O3-NaCoO2 (R-3m)
functional: PBEsol
remark: doubtful
lattice thermal conductivity along the c axis at 300 K: 13.00 W/(m K)
lab value: thermal conductivity 37 W/(m K) (in the basal plane, 300 K)